At the PBEsol level, Li8SnGeO8 (Amm2, orthorhombic) (+1.5% shear strain between [010] and [001]) shows an onset of strong absorption (10 per μm) of 3.925 eV, a reflectance at 589 nm of 9.550 %, a refractive index at 589 nm of 1.895, an extinction coefficient at 589 nm of 0.000, a refractive index at 193 nm of 2.143 and an extinction coefficient at 193 nm of 0.492. According to r2SCAN+D3(BJ), C5N4 (R3c, rhombohedral) (+2% biaxial strain in the (11-20) plane) has an onset of strong absorption (10 per μm) of 6.469 eV, a reflectance at 589 nm of 7.307 %, a refractive index at 589 nm of 1.741, an extinction coefficient at 589 nm of 0.000, a refractive index at 193 nm of 2.608 and an extinction coefficient at 193 nm of 0.122. According to revM06, Mg2Hg3Te5 (I-4m2, tetragonal) has an onset of strong absorption (10 per μm) of 2.920 eV, a reflectance at 589 nm of 21.84 %, a refractive index at 589 nm of 2.755, an extinction coefficient at 589 nm of 0.000, a refractive index at 193 nm of 2.604 and an extinction coefficient at 193 nm of 0.995. At the TM level, Ga2AlB2N5 (Imm2) shows an onset of strong absorption (10 per μm) of 4.528 eV, a reflectance at 589 nm of 16.68 %, a refractive index at 589 nm of 2.381, an extinction coefficient at 589 nm of 0.000, a refractive index at 193 nm of 2.998 and an extinction coefficient at 193 nm of 0.719. According to rev-vdW-DF2, Hf2SnS5Se (P3m1) has an onset of strong absorption (10 per μm) of 1.752 eV, a reflectance at 589 nm of 40.31 %, a refractive index at 589 nm of 3.937, an extinction coefficient at 589 nm of 1.416, a refractive index at 193 nm of 2.325 and an extinction coefficient at 193 nm of 2.404. At the DD-RSH-CAM level, OsCuC5N6O (I4mm) shows an onset of strong absorption (10 per μm) of 6.851 eV, a reflectance at 589 nm of 5.071 %, a refractive index at 589 nm of 1.581, an extinction coefficient at 589 nm of 0.000, a refractive index at 193 nm of 1.960 and an extinction coefficient at 193 nm of 0.028. According to HSE06, PbSnMgTe3 (C2/m, monoclinic) (C2 order with 57% unlike pairs) (remark: doubtful: a label or description may not fit the structure that was computed) has an onset of strong absorption (10 per μm) of 1.567 eV, a reflectance at 589 nm of 48.04 %, a refractive index at 589 nm of 4.669, an extinction coefficient at 589 nm of 1.950, a refractive index at 193 nm of 1.540 and an extinction coefficient at 193 nm of 1.810. At the PBEsol level, ilmenite-type zinc metagermanate (R-3, rhombohedral) (-2.25% biaxial strain in the (11-20) plane) shows an onset of strong absorption (10 per μm) of 4.194 eV, a reflectance at 589 nm of 13.60 %, a refractive index at 589 nm of 2.168, an extinction coefficient at 589 nm of 0.000, a refractive index at 193 nm of 2.318 and an extinction coefficient at 193 nm of 0.698. At the r2SCAN level, VInF3 (Pm-3m) shows an onset of strong absorption (10 per μm) of 3.540 eV, a reflectance at 589 nm of 12.77 %, a refractive index at 589 nm of 2.110, an extinction coefficient at 589 nm of 0.059, a refractive index at 193 nm of 1.540 and an extinction coefficient at 193 nm of 0.852. At the DD-RSH-CAM level, CsKCa2As2 (P4mm) shows an onset of strong absorption (10 per μm) of 3.066 eV, a reflectance at 589 nm of 19.19 %, a refractive index at 589 nm of 2.559, an extinction coefficient at 589 nm of 0.000, a refractive index at 193 nm of 1.119 and an extinction coefficient at 193 nm of 1.552. According to PBEsol, In2CS (I-42d, tetragonal) (+4.5% uniaxial strain along [110], other dimensions held) has an onset of strong absorption (10 per μm) of 2.080 eV, a reflectance at 589 nm of 30.80 %, a refractive index at 589 nm of 3.420, an extinction coefficient at 589 nm of 0.484, a refractive index at 193 nm of 1.666 and an extinction coefficient at 193 nm of 1.867. At the HSE06+D3(BJ) level, tungsten sulfide tetrabromide (P-1, triclinic) shows an onset of strong absorption (10 per μm) of 2.343 eV, a reflectance at 589 nm of 25.20 %, a refractive index at 589 nm of 3.016, an extinction coefficient at 589 nm of 0.025, a refractive index at 193 nm of 1.780 and an extinction coefficient at 193 nm of 0.797. According to HSE06+D3(BJ), HfO3 (Cmcm) (+1% biaxial strain in the (010) plane, other dimensions held) has an onset of strong absorption (10 per μm) of 7.981 eV, a reflectance at 589 nm of 9.493 %, a refractive index at 589 nm of 1.891, an extinction coefficient at 589 nm of 0.000, a refractive index at 193 nm of 2.180 and an extinction coefficient at 193 nm of 0.022. According to PBEsol, Al3B3N3SbP2 (P31m, trigonal) (+1.5% biaxial strain in the (0001) plane) has an onset of strong absorption (10 per μm) of 2.406 eV, a reflectance at 589 nm of 30.39 %, a refractive index at 589 nm of 3.453, an extinction coefficient at 589 nm of 0.112, a refractive index at 193 nm of 2.778 and an extinction coefficient at 193 nm of 2.108. At the HSE06 level, cubic KCdF3 (Pm-3m) shows an onset of strong absorption (10 per μm) of 7.107 eV, a reflectance at 589 nm of 2.851 %, a refractive index at 589 nm of 1.406, an extinction coefficient at 589 nm of 0.000, a refractive index at 193 nm of 1.559 and an extinction coefficient at 193 nm of 0.000. Measurements on KCdF3 (Pnma) find a refractive index of 1.46 (at 589 nm). According to GW (G0W0@PBEsol), molybdenum(IV) telluride (P-6m2, hexagonal) (at 2 GPa) has an onset of strong absorption (10 per μm) of 1.593 eV, a reflectance at 589 nm of 46.66 %, an extinction coefficient at 589 nm of 1.780, a refractive index at 193 nm of 1.255 and an extinction coefficient at 193 nm of 1.891. When MoTe2 (2H, P63/mmc) at ambient pressure is measured, the refractive index is 3.3 (at 1550 nm, along c, spectroscopic ellipsometry). According to HSE12s, cinnabar CdTe (P3121) (+2.4% shear strain between [11-20] and [0001]) has an onset of strong absorption (10 per μm) of 2.902 eV, a reflectance at 589 nm of 31.66 %, a refractive index at 589 nm of 3.554, an extinction coefficient at 589 nm of 0.254, a refractive index at 193 nm of 1.498 and an extinction coefficient at 193 nm of 2.414. As measured, unstrained CdTe (F-43m) has a refractive index of 2.67 (infrared). At the EV93 level, Pb2Zn2SeTe3 (P-4m2) (at 1.5 GPa) shows an onset of strong absorption (10 per μm) of 1.901 eV, a reflectance at 589 nm of 37.62 %, a refractive index at 589 nm of 3.931, an extinction coefficient at 589 nm of 0.944, a refractive index at 193 nm of 1.450 and an extinction coefficient at 193 nm of 1.763. At the HSE06 level, ZnHg2S3 (Cc, monoclinic) shows an onset of strong absorption (10 per μm) of 2.661 eV, a reflectance at 589 nm of 21.92 %, a refractive index at 589 nm of 2.718, an extinction coefficient at 589 nm of 0.317, a refractive index at 193 nm of 2.619 and an extinction coefficient at 193 nm of 0.948. According to MGGAC, aurous cyanide (P6mm, hexagonal) has an onset of strong absorption (10 per μm) of 2.526 eV, a reflectance at 589 nm of 19.04 %, a refractive index at 589 nm of 2.548, an extinction coefficient at 589 nm of 0.011, a refractive index at 193 nm of 1.938 and an extinction coefficient at 193 nm of 0.834. At the r2SCAN level, Cu2CdSiO2Te2 (C2, monoclinic) shows an onset of strong absorption (10 per μm) of 2.142 eV, a reflectance at 589 nm of 31.72 %, a refractive index at 589 nm of 3.519, an extinction coefficient at 589 nm of 0.439, a refractive index at 193 nm of 1.726 and an extinction coefficient at 193 nm of 1.753. According to r2SCAN, Na2TeF6 (P-31m, trigonal) (P-31m order with 33% unlike pairs) has an onset of strong absorption (10 per μm) of 2.505 eV, a reflectance at 589 nm of 15.33 %, a refractive index at 589 nm of 2.287, an extinction coefficient at 589 nm of 0.000 and an extinction coefficient at 193 nm of 0.792. According to PBEsol, Al2SbP (I-42d, tetragonal) (at 2 GPa) has an onset of strong absorption (10 per μm) of 2.259 eV, a reflectance at 589 nm of 35.25 %, a refractive index at 589 nm of 3.890, an extinction coefficient at 589 nm of 0.347, a refractive index at 193 nm of 1.025 and an extinction coefficient at 193 nm of 2.557. At the DD-PBE0 level, potassium monoxide (Pnma, orthorhombic) shows an onset of strong absorption (10 per μm) of 5.609 eV, a reflectance at 589 nm of 6.370 %, a refractive index at 589 nm of 1.675, an extinction coefficient at 589 nm of 0.000, a refractive index at 193 nm of 2.075 and an extinction coefficient at 193 nm of 0.286. According to r2SCAN, Mg3Al2P4 (C2/c, monoclinic) (at 1.5 GPa) has an onset of strong absorption (10 per μm) of 3.133 eV, a reflectance at 589 nm of 28.04 %, a refractive index at 589 nm of 3.251, an extinction coefficient at 589 nm of 0.002, a refractive index at 193 nm of 1.669 and an extinction coefficient at 193 nm of 2.885. At the HSE06 level, Mg2Sn3ZnO6 (Pm, monoclinic) shows an onset of strong absorption (10 per μm) of 2.632 eV, a reflectance at 589 nm of 19.03 %, a refractive index at 589 nm of 2.547, an extinction coefficient at 589 nm of 0.007, a refractive index at 193 nm of 1.999 and an extinction coefficient at 193 nm of 1.197. At the PBEsol level, SrLaBiZrO6 (R3, rhombohedral) shows an onset of strong absorption (10 per μm) of 3.814 eV, a reflectance at 589 nm of 16.81 %, a refractive index at 589 nm of 2.390, an extinction coefficient at 589 nm of 0.000, a refractive index at 193 nm of 2.032 and an extinction coefficient at 193 nm of 1.676. At the DD-RSH-CAM level, beryllia (P42/mnm, tetragonal) (+3% biaxial strain in the (100) plane, other dimensions held) shows an onset of strong absorption (10 per μm) of 11.23 eV, a reflectance at 589 nm of 4.888 %, a refractive index at 589 nm of 1.568, an extinction coefficient at 589 nm of 0.000, a refractive index at 193 nm of 1.634 and an extinction coefficient at 193 nm of 0.000. When unstrained BeO (hexagonal, P63mc) is measured, the refractive index is 1.72 (at 589 nm). According to optPBE-vdW, scandium(III) chloride (Pmmn, orthorhombic) (on the lattice of YCl3) has an onset of strong absorption (10 per μm) of 3.487 eV, a reflectance at 589 nm of 12.85 %, a refractive index at 589 nm of 2.117, an extinction coefficient at 589 nm of 0.000, a refractive index at 193 nm of 1.215 and an extinction coefficient at 193 nm of 1.040. At the GW (G0W0@HSE06) level, Ca5Bi2O2 (P4/mmm, tetragonal) (+2.4% biaxial strain in the (001) plane) shows an onset of strong absorption (10 per μm) of 2.678 eV, a reflectance at 589 nm of 23.59 %, a refractive index at 589 nm of 2.889, an extinction coefficient at 589 nm of 0.000, a refractive index at 193 nm of 1.364 and an extinction coefficient at 193 nm of 2.215. According to r2SCAN, ZnSiP2 (Pna21) has an onset of strong absorption (10 per μm) of 2.965 eV, a reflectance at 589 nm of 30.71 %, a refractive index at 589 nm of 3.486, an extinction coefficient at 589 nm of 0.001, a refractive index at 193 nm of 1.755 and an extinction coefficient at 193 nm of 2.745. Experiment gives ZnSiP2 (I-42d) a refractive index of 3.06 (at 900 nm, in the basal plane, 300 K). At the r2SCAN+D3(BJ) level, orthorhombic mercury oxide (-2.4% uniaxial strain along [010], other dimensions held) shows an onset of strong absorption (10 per μm) of 2.798 eV, a reflectance at 589 nm of 21.67 %, a refractive index at 589 nm of 2.712, an extinction coefficient at 589 nm of 0.266, a refractive index at 193 nm of 1.844 and an extinction coefficient at 193 nm of 1.107. In experiments on unstrained HgO (yellow, Pnma), the refractive index is 2.37.